First-principles data

When BaSrTi2O6 (alloy, Pm-3m) is measured, the smallest direct gap is 3.96 eV (film, optical transmittance). With r²SCANh, we obtain for BaSrTi2O6 (BST50) [Pm] a calculated lowest direct bandgap of 3.580 eV.